Computed values

We ran G0W0+BSE on CaAl2TiO6 [No. 146] and found that its binding energy of the lowest direct exciton is 1.162 eV, its energy of the lowest bright exciton is 4.814 eV and its refractive index at 589 nm with excitons is 2.026. We ran r²SCAN on Mg2Zn3CdO6 [No. 1] and found that its mean electronic relative permittivity is 3.906 and its long-wavelength refractive index (mean over directions) is 1.976. We ran PBEsol+DMFT on V3CuN [No. 221] and found that its largest lasting moment of a d shell in the paramagnet is 0.383 μB, its largest instantaneous moment of a d shell is 1.913 μB and its mass enhancement of the quasiparticles is 1.483. When MoOBr2I2 [C2/m] (-0.75% biaxial strain in the (001) plane) is calculated with MS-PBEl, the density of states within about 0.2 eV of the Fermi level is 0.319 states/eV per atom. When Ir3Ga [I4/mcm] is calculated with GGA-PBEsol, the elastic constant C33 is 441.1 GPa, the elastic constant C44 is 111.9 GPa, the Poisson's ratio (Hill average) is 0.346, the longitudinal speed of sound in a polycrystal is 4.858 km/s, the transverse speed of sound in a polycrystal is 2.358 km/s and the elastic Debye temperature is 326.5 K. When Cu5As [No. 65] is calculated with GGA-PBEsol, the formation energy is 0.01 eV per atom. When Ti2Ag [No. 139] (-2% uniaxial strain parallel to [100]) is calculated with LDA, the density of states within about 0.2 eV of the Fermi level is 0.852 states/eV per atom, the mean Fermi velocity is 3.130 10⁵ m/s, the energy relative to the unstrained cell is 2.774 meV/atom and the uniaxial stress, positive in tension is -2.441 GPa. We ran EAM (force field) on Zr8Co2CuNi [P422] and found that its lowest optical phonon at the zone centre (negative if imaginary) is 94.52 cm⁻¹. When nickel monosilicide [No. 59] is calculated with HSE06, the computed band gap is 0.00 eV. When NiSi (Pnma) is measured, the band gap is 0 eV (metallic, no gap). We ran r2SCAN+D4 on CsBi2F7 [No. 65] (remark: doubtful) and found that its mean electron effective mass is 0.59 electron masses. When chalcopyrite CuBS2 (+4.5% uniaxial strain parallel to [001]) is calculated with HSE06, the computed smallest direct gap is 3.156 eV. In experiments on unstrained CuBS2 (I-42d), the band gap is 3.61 eV (powder, UV-Vis diffuse reflectance). We ran r²SCAN on BeMg3Te4 [No. 215] and found that its highest zone-centre vibration of the computed cell is 391.3 cm⁻¹. We ran PBEsol+DMFT on CaRh3SnGe [No. 187] and found that its largest lasting moment of a d shell in the paramagnet is 0.058 μB, its largest instantaneous moment of a d shell is 1.122 μB and its mass enhancement of the quasiparticles is 1.087. We ran GGA-PBEsol on RuAg3 [No. 187] (lattice fixed to that of RuRh3) and found that its density of states within about 0.2 eV of the Fermi level is 0.762 states/eV per atom, its mean Fermi velocity is 4.285 10⁵ m/s and its spin polarisation near the Fermi level is 5.69 %. We ran GGA-PBEsol on La2Zn2GeSn [Amm2] and found that its volume is 23.9 Å³ per atom. We ran PET-OMat-S+D3(BJ) (machine-learned potential) on Nb2AsP [No. 7] and found that its volume is 16.4 Å³ per atom. We ran r²SCAN on Cs2CdZrO4 [No. 82] and found that its formation energy is -2.25 eV per atom. We ran Tersoff (force field) on zinc oxide [No. 156] (-1.2% (0001) biaxial strain) and found that its energy relative to the unstrained cell is 2.382 meV/atom and its mean in-plane stress, positive in tension is -2.729 GPa. When Mg4GeSe5 [No. 87] is calculated with r²SCAN, the mean electron effective mass is 0.15 electron masses. We ran GGA-PBEsol on TiTa2V3N6 [No. 156] (lattice fixed to that of TiTa2Nb3N6) and found that its density of states within about 0.4 eV of the Fermi level is 0.377 states/eV per atom, its spin polarisation near the Fermi level is -7.30 % and its largest spin moment on one atom is 0.355 μB. When Rb2AgAsF6 [No. 225] is calculated with r²SCAN (remark: without LO-TO splitting), the highest zone-center phonon frequency is 473 cm⁻¹. When Mg2LaCuP3 [P63/mmc] is calculated with PET-MAD-S 1.6 (machine-learned potential), the shear modulus (Hill average) is 27.08 GPa, the Young's modulus (Hill average) is 71.30 GPa, the elastic constant C11 is 112.9 GPa, the elastic constant C12 is 45.53 GPa, the elastic constant C13 is 35.01 GPa and the elastic constant C33 is 125.9 GPa. When HfZr3O8 [I-42m] is calculated with GGA-PBEsol, the density is 7.284 g/cm³, the mean distance to the nearest neighbour is 2.068 Å, the lattice constant a is 5.060 Å, the lattice constant c is 10.33 Å, the mean distance from Hf to its 4 nearest neighbours is 2.058 Å and the mean distance from Zr to its 4 nearest neighbours is 2.077 Å. We ran r²SCAN on Ba2Zn2SiIn [No. 187] and found that its lowest optical phonon at the zone centre (negative if imaginary) is 51.67 cm⁻¹.